Simulation summary

According to r2SCAN+rVV10, a Sn atom occupying a Ga lattice site (site 1 of 6) in InGa6P3As4 in #8 (1/18 substitution) has a calculated electronic gap between occupied and empty levels of 0.000 eV.

According to DFT-PBEsol, La3NiAl5 in #189 has a near-Fermi-level density of states (DOS, window half-width ≈ 0.4 eV) of 0.682 states/eV per atom, a G_VRH of 36.75 GPa, a Hill Young's modulus EH of 93.13 GPa, a single-crystal elastic constant C11 of 97.70 GPa, a single-crystal elastic constant C12 of 47.41 GPa and a single-crystal elastic constant C13 of 51.56 GPa.

According to DFT (r2SCAN), a neutral Ni monovacancy (site 3 of 3) in Ru3PtNi3Ge4 in #156 (33-site supercell, all Δμ = 0 relative to the elemental phases) has an energy of formation of 0.24 eV.

At the DFT (r2SCAN) level, Cu4BeZnGe2Se6Te2 in #6 shows a calculated density of 5.585 g/cm^3, a ⟨dNN⟩ of 2.392 angstrom, an a-axis lattice constant of 6.946 angstrom, a unit cell dimension b of 7.877 angstrom, a lattice parameter c of 6.965 angstrom and an angle β between the conventional lattice vectors a and c of 110.2 degrees.

According to DFT (r2SCAN), a neutral Mn monovacancy (site 4 of 5) in Mn14FeCo in #123 (32-site supercell, all Δμ = 0 relative to the elemental phases) (remark: doubtful: the cell may not be fully relaxed) has an energy of formation of 0.60 eV.

At the PET-MAD-S 1.6+D3(BJ) (machine-learned potential) level, Cs2NH5 in Cm (remark: without LO-TO splitting) shows a top zone-centre optical mode of 3369 cm^-1.

At the DFT (LDA) level, a Pb atom occupying an Al lattice site in Al2AsSb in #122 (1/20 substitution) (remark: doubtful: it includes the strain energy of another functional's geometry) shows a substitutional energy of 1.61 eV.

At the RPA@r2SCAN level, Nb3MoCo3 in #183 shows a formation energy per atom of -0.12 eV per atom.

According to TASK, a Se atom occupying a S lattice site in Al2SiS in #122 (x_Se = 6.25%) has a calculated largest energy gap near the Fermi level of 1.831 eV and a calculated electronic gap between occupied and empty levels of 1.831 eV.

At the hybrid DFT (HSE06) level, a Nb atom occupying a vanadium lattice site (site 2 of 3) in V5Pd in #12 (1/20 substitution) shows a substitutional energy of 0.34 eV.

At the hybrid DFT (HSE06) level, a (0 1 0)-oriented Rh6CuAl5 surface in #65 (6.3 Å thin film) shows a near-Fermi-level density of states (DOS, window half-width ≈ 0.2 eV) of 0.262 states/eV per atom.

At the TM level, a (1 1 0)-oriented platinum surface in #225 (9.7 Å thin film) shows a surface energy σ of 2.54 J m⁻². Experiment gives Pt (Fm-3m) a mean surface energy of 2.28 J/m² (solid at melting point).

According to hybrid DFT (HSE06), a neutral Sn vacancy in Cs2SnBr4I2 in I4/mmm (36-atom cell) has a calculated largest energy gap near the Fermi level of 1.450 eV and a calculated electronic gap between occupied and empty levels of 1.450 eV. Experimentally, Cs2SnBr4I2 (alloy, Fm-3m) has an optical gap of 1.63 eV (film, UV-vis-NIR absorption edge).

At the AM05 level, a Ge atom occupying a P lattice site in In2PSb in #156 (1/9 substitution) shows a near-Fermi-level density of states (DOS, window half-width ≈ 0.4 eV) of 0.147 states/eV per atom.

At the MGGAC level, a Ce atom occupying a Ti lattice site (6-fold site) in ε-titanium(II) oxide (x_Ce = 11.1%) (remark: doubtful: the average over energy may be far from the value at the Fermi level itself, and can even change the other way) shows a near-Fermi-level density of states (DOS, window half-width ≈ 0.4 eV) of 0.337 states/eV per atom.

At the hybrid DFT (HSE06) level, a (001)-oriented film of AuAg4 (around 10 Å thick, {100} surface in the parent cubic setting, substitutional Cu on the outermost Ag sites) shows a near-Fermi-level density of states (DOS, window half-width ≈ 0.2 eV) of 0.221 states/eV per atom.

According to DFT-PBEsol, BaSr5Sn2Te8 in #38 has a formation energy per atom of -1.35 eV per atom.

At the BLYP level, a (001)-oriented film of cesium tetrahydridoborate (ca. 14 Å thick, in the ordered crystal's own setting, outermost H sites occupied by F) shows an ionization energy of 5.99 eV.

At the DFT (r2SCAN) level, Cu4MoW3O14 in #1 shows a formation energy per atom of -1.73 eV per atom.

At the PBEsol+DMFT level, Ni8Sb in #139 shows a largest local d moment surviving at long times in the paramagnet of 0.230 μ_B and a max. d-shell μ_inst of 1.024 μ_B.

According to DFT-PBEsol, a (11-20)-oriented Cd2HgSSe2 surface in #156 (10.6 Å thin film) has an ionization energy of 5.58 eV.

At the HLE17 level, Fe3Pt6MnNi2 in #12 (remark: not the ground state) shows a near-Fermi-level density of states (DOS, window half-width ≈ 0.4 eV) of 0.718 states/eV per atom, an electron spin polarization in an energy window around EF of -62.96 % and a highest spin magnetic moment among all atomic sites of 4.203 μ_B.

According to LAK, Cd3HgSSe3 in Amm2 has a hole conductivity effective mass (directional harmonic mean) of 0.226 m0.

At the hybrid DFT (HSE06) level, I substituting for S (3-fold site) in AgPbAsS3 in P21/c (1 in 12) (remark: doubtful: it includes the strain energy of another functional's geometry) shows a substitutional energy of 0.74 eV.